Calculated properties

According to r²SCAN, the Hf2AuAl3(0001) surface (space group R-3m) has a surface formation energy of 1.85 J m⁻².
When ZnAs2 (P21/c) is measured, the formation enthalpy is -7.6 kcal/mol (298 K). According to r²SCAN, zinc diarsenide (space group P21/c) has a ΔHf of -0.23 eV per atom.
According to r²SCAN, the Ti3ON(011) surface (space group Imm2) has a surface formation energy of 2.11 J m⁻².
At the r²SCAN level, Ca3CdS4 (space group P-43m) shows a crystallographic density Dx of 2.53 g/cm^3, a formation energy ΔEcp relative to the most competing phases of 259 meV/atom and an atomisation energy per atom of 4.18 eV per atom.
At the r²SCAN level, ZrAuIn (space group F-43m) shows an atomic volume of 22.5 Å3/atom.
According to r²SCAN, the (210) surface of MnFeGa (space group Pnma) has a WF of 4.52 eV.
According to r²SCAN, CuIn2AsTe2 (space group I-4m2) has an atomic volume of 29.7 Å3/atom.
According to r²SCAN, NaLiS (space group P4/nmm) has a ΔHf of -1.40 eV per atom.
When NdGaO3 (Pnma) is measured, the electronic permittivity is 4.41 (along c, 295 K, infrared generalized ellipsometry). According to HSE06, on the structure from r2SCAN, NGO (space group Pnma) has a high-frequency dielectric constant (HSE06) of 4.24.
At the r2SCAN, with independent particles level, Mn2Pd9Sb (space group P4/mmm) shows a film k at 365 nm of 2.83 and a refractive index n of the film at 365 nm of 1.94.
At the r2SCAN+rVV10, harmonic level, B2 LaZn (element: Zn) shows a lowest zone-center optical phonon frequency from r2SCAN (imaginary modes shown as negative) of 121 cm-1, a maximum Γ-point phonon frequency ω_max (r²SCAN, no non-analytic term correction) of 121 cm-1, a lowest cell-doubling phonon frequency (r2SCAN, negative if imaginary) of -23 cm-1, a largest-magnitude imaginary frequency in the r2SCAN phonon spectrum (shown as negative, 0 if none) of -23 cm-1 and a highest lattice vibrational frequency from the r2SCAN meta-GGA of 130 cm-1.
According to HSE, potassium aurate (space group Pmmm) has a theoretical direct band gap of 3.40 eV.
According to Boltzmann equation in r2SCAN+U, CuMg4O2(AsO4)2 (space group P-1) has a κC/(κP + κC) at T = 300 K (r2SCAN+U phonon BTE) of 6.87 % and a r2SCAN+U average phonon linewidth-to-frequency ratio at 300 K of 1.9 %.
At the r²SCAN level, Ac2Hg2Sn3 (space group Cmmm) shows an atomic volume of 30.5 Å3/atom.
According to the bands' velocities (r2SCAN, with PBEsol's spin-orbit correction), Pt2PdSi (space group C2/m) (spin-orbit: if heavy) has an ωp (r2SCAN + SOC correction, if any) of 2.12 eV.
At the r2SCAN+U level, huntite-type erbium iron borate (space group R32) shows a shear modulus of 63 GPa and a Young's modulus of elasticity of 169 GPa.
According to r2SCAN+rVV10, BiZn2VO6 (space group P-1) has a crystallographic density Dx of 6.33 g/cm^3, a formation energy ΔEcp relative to the most competing phases of 9 meV/atom and an atomisation energy per atom of 4.75 eV per atom.
At the r²SCAN level, Pt3Se2 (space group R32) shows a ΔHf of -0.10 eV per atom.
At the r²SCAN level, In2Se5 (space group C2/m) shows an ε∞ (r2SCAN) of 9.37.
At the r²SCAN level, Ni7Cu5 (space group Pmm2) shows an atomic volume of 10.8 Å3/atom.
At the r²SCAN level, IrAuIn4 (space group P4/mmm) shows a minimum plasma energy ħω_p over all directions of 6.42 eV, an ωp (maximum over directions) of 6.81 eV, a plasma frequency along the a axis of 6.81 eV, a ħω_p,b of 6.81 eV, a plasma energy along the c direction of 6.42 eV and an RMS Fermi velocity vF,rms of 9.55 10⁵ m/s.
At the HSE06, on the structure from r2SCAN+U, of the electrons alone, at long wavelengths level, Na2LiTiF6 (space group P21/c) shows a refractive index n of 1.431 and a linear birefringence of 0.007.
According to r²SCAN, the Fe3GaAl(10-11) surface (space group R-3m) has a surface formation energy of 1.80 J m⁻².
At the r2SCAN+rVV10 level, Zr5Ga4 (space group P63/mcm) shows an atomic volume of 19.3 Å3/atom.
According to Boltzmann equation in r2SCAN, Ca3(BO3)As (space group P63/mmc) has a proportion of the phonon thermal conductivity due to interband tunnelling at 300 K in r2SCAN of 8.60 %, a ratio of largest to smallest principal lattice thermal conductivity at 300 K from the phonon Boltzmann equation at the r²SCAN level of 1.11, a worst-direction phonon thermal conductivity kph at 300 K (Boltzmann transport, r2SCAN) of 3.05 W/(m·K), a r2SCAN average phonon linewidth-to-frequency ratio at 300 K of 2.7 % and a Tr(κL)/3 at 300 K from DFT (r2SCAN) and the Boltzmann transport equation of 3.16 W/(m·K).
At the Boltzmann equation in r2SCAN+rVV10, with K's mass set to 87.6 level, K2MnSe2 (space group Ibam) (temperature: 300, mass of: K, mass: 87.6) shows an average phonon linewidth-to-frequency ratio at 300 K from the r2SCAN Boltzmann transport equation with the mass of one element modified of 2.96 %, a coherence fraction κC/(κP + κC) at 300 K from r2SCAN BTE calculations with one element's mass modified of 10.59 %, a r2SCAN BTE 4ph share of heat-carrying phonon scattering at T = 300 K with mass substitution on one element of 14.1 % and a Λ50 at 300 K (phonon BTE, r2SCAN, mass of one element changed) of 12.3 nm.
At the HSE level, MgZn2S3 (space group Cmc21) shows a theoretical Eg of 3.84 eV.
According to r2SCAN+rVV10, SbAsSe3 (space group P21/c) has an atomic volume of 27.6 Å3/atom.
At the r2SCAN+rVV10 level, Li12Mg6Ga (space group R-3) shows a theoretical Eg of 0.00 eV.
According to r2SCAN+U, the rhombohedral LaCuO3(11-20) surface has a surface formation energy of 1.24 J m⁻².
According to r²SCAN, the Rb2Te3O7(1-11) surface (space group P-1) has a surface formation energy of 0.15 J m⁻².
According to r²SCAN, GaTa3O9 (space group Pmma) has an atomic volume of 12.1 Å3/atom.